DFT results

According to the study of adsorption in HSE06 (starting from r2SCAN's structures), the (113) surface of ThNi5Si3 in Cmcm has a HSE06 ΔE$_{ads}$(H) of -0.87 eV, a CO adsorption energy (HSE06) of -2.02 eV and a HSE06 adsorption energy of H relative to that of CO of 1.15 eV.

At the r²SCAN level, the (131) surface of SrCa5O6 in C2/m shows an ionization energy of 4.10 eV.

According to learned potential, on a structure that it relaxed and DFT didn't, a (001) slab of Fe$_4$Al$_3$ in I4/mmm, no. 139 (slab: large) has an adsorption energy of COOH predicted by a machine-learned interatomic potential on its own optimized structure, with no DFT optimization of -1.41 eV, an adsorption energy of HCOO predicted by a machine-learned interatomic potential on its own optimized structure, with no DFT optimization of -2.89 eV and a COOH adsorption energy minus HCOO adsorption energy from a machine learning potential on its own optimised structure without DFT reoptimisation of 1.484 eV.

According to r²SCAN, Pd4ZnAl3 in R-3m has a formation energy per atom of -0.82 eV per atom.

At the r2SCAN+rVV10 level, Mg2(PO4)Cl in Pna21 shows a D$_{calc}$ of 2.88 g/cm3, an energy above the convex hull of competing phases of 2 meV per atom and an energy of cohesion of 5.26 eV per atom.

At the PET-MAD, on structures that it relaxed and DFT didn't level, a (01$\bar{1}$1) slab of B$_2$O$_3$-I (remark: on (01−11), with the saddle 0.21 eV below the gas) shows an energy barrier for dissociating gaseous H$_2$O on the surface from a machine learning force field (MLFF), with structures optimised by the same model of 0.00 eV.

According to r2SCAN+rVV10, Cu2GaBSe4 in I-4 has an elongation of the crystal's equilibrium form of 1.17, a Wulff shape flatness of 1, a surface area fraction of the dominant form on the equilibrium crystal shape of 40 %, a weighted surface energy γ̄ (Wulff shape) of 0.56 J/m2, a formation energy E$_f$ of 5 nm NPs of -0.280 eV per atom and a sphericity of the Wulff shape of 0.927.

At the r2SCAN+rVV10 level, In$_3$BiSe in P2$_1$/m, no. 11 shows a shear modulus G of 16 GPa and a modulus of elasticity of 39 GPa.

At the r2SCAN (on a learned potential's structures, which DFT didn't relax again where its forces were small, with any size correction from that potential's own relaxations) level, NdNbO4 in C2/c shows a migration energy E$_m$ of Cu_i along the easiest route of 0.602 eV.

At the r²SCAN level, ordered Sb$_2$TeSe$_{0.5}$S$_{1.5}$ in Pmc2$_1$, no. 26 shows an optical dielectric constant calculated with r2SCAN of 17.46.

According to r2SCANh, Sn2TaNb(PO4)6 in R3 has a calculated E$_g$ (direct) of 4.79 eV, a calculated E$_g$ (with SOC) of 4.74 eV, a D$_{calc}$ of 3.76 g/cm3 and an energy above the convex hull of competing phases of -1 meV per atom.

According to r²SCAN, Pt$_5$P$_2$ in C2/c, no. 15 has a formation energy per atom of -0.44 eV per atom.

According to r²SCAN, CrIrO$_4$ in I4$_1$md, no. 109 has an average volume per atom of 10.1 A^3/atom.

According to r²SCAN, Ti$_5$Nb$_5$Ge$_6$ in Amm2, no. 38 has a magnetic moment of 0.00 μB/atom.

According to r²SCAN, a (401) slab of CaGd$_2$BeO$_5$ in Pna2$_1$, no. 33 has a surface energy σ of 1.35 J/m2.

According to r²SCAN, CuAu-type NiPt has an average volume per atom of 13.2 A^3/atom.

At the r²SCAN level, Ni$_5$ZnGa$_2$ in Cmmm, no. 65 shows a formation energy per atom of -0.32 eV per atom.

At the r2SCAN+rVV10 level, ordered Mg$_{0.25}$Zn$_{0.75}$Te in I$\bar{4}$2m, no. 121 shows an elongation of the crystal's equilibrium form of 1, a Wulff shape flatness of 1.022, a surface area fraction of the dominant form on the equilibrium crystal shape of 64 %, a weighted surface energy γ̄ (Wulff shape) of 0.44 J/m2, a formation energy E$_f$ of 5 nm NPs of -0.537 eV per atom and a sphericity of the Wulff shape of 0.91.

According to r²SCAN, SrPd$_5$ in P6/mmm, no. 191 has an average volume per atom of 18.6 A^3/atom. Experimentally, it has a volume of 18.37 Å³/atom (diffraction).

According to r²SCAN, alpha-Ta5Si3 in I4/mcm has a formation energy per atom of -0.61 eV per atom. In the lab, it shows a formation enthalpy of -419.2 kJ/mol, or -0.5431 eV/atom (powder, Knudsen effusion or EMF measurements).

At the r2SCAN+rVV10 level, Er2Mg3Ru in P4/mmm shows an elongation of the crystal's equilibrium form of 1, a Wulff shape flatness of 1.323, a surface area fraction of the dominant form on the equilibrium crystal shape of 33 %, a weighted surface energy γ̄ (Wulff shape) of 1.23 J/m2, a formation energy E$_f$ of 5 nm NPs of -0.037 eV per atom and a sphericity of the Wulff shape of 0.94.

According to r²SCAN, Sc$_4$Pt$_3$Ga in R3m, no. 160 has a formation energy per atom of -1.16 eV per atom.

According to r²SCAN, Sr$_2$InNbO$_6$ in I4/m, no. 87 has a formation energy per atom of -2.89 eV per atom.

At the the study of adsorption in the RPA (on RPBE's orbitals and structures) level, a (001) slab of Y$_2$Ru$_5$Ga$_9$ in I4/mmm, no. 139 shows a ΔE$_{RPA}$(top − best non-top site) for CO of 0.18 eV.

According to r²SCAN, a (11$\bar{1}$) slab of Ba$_2$Rh$_2$Sn in C2/c, no. 15 has a surface energy σ of 0.56 J/m2.

At the r²SCAN level, a (312) slab of Nb$_6$RuZn in P4/mmm, no. 123 shows a surface energy σ of 2.34 J/m2.

According to r²SCAN, HfNb3C4 in R-3m has an average volume per atom of 11.5 A^3/atom.

According to r2SCAN+rVV10, a (001) slab of AsSe$_2$ in C2, no. 5 has an electron affinity χ from a semilocal functional of 4.17 eV and a semilocal IP of 4.98 eV.

According to r2SCAN+rVV10, ordered CaMg$_{0.5}$Zn$_{1.5}$ in R$\bar{3}$m, no. 166 has a bulk modulus B$_0$ of 47 GPa.

At the HSE level, ScNb$_3$O$_9$ in C2/c, no. 15 shows a calculated band gap of 5.20 eV.

According to rev-vdW-DF2, the (0001) surface of 2H-NbSe2 in P63/mmc has a WF of 5.77 eV. As measured, NbSe2 (P63/mmc) has a work function of 5.9 eV.

According to r²SCAN, ThRhGa in P$\bar{6}$2m, no. 189 has a shear modulus G of 41 GPa and a modulus of elasticity of 111 GPa.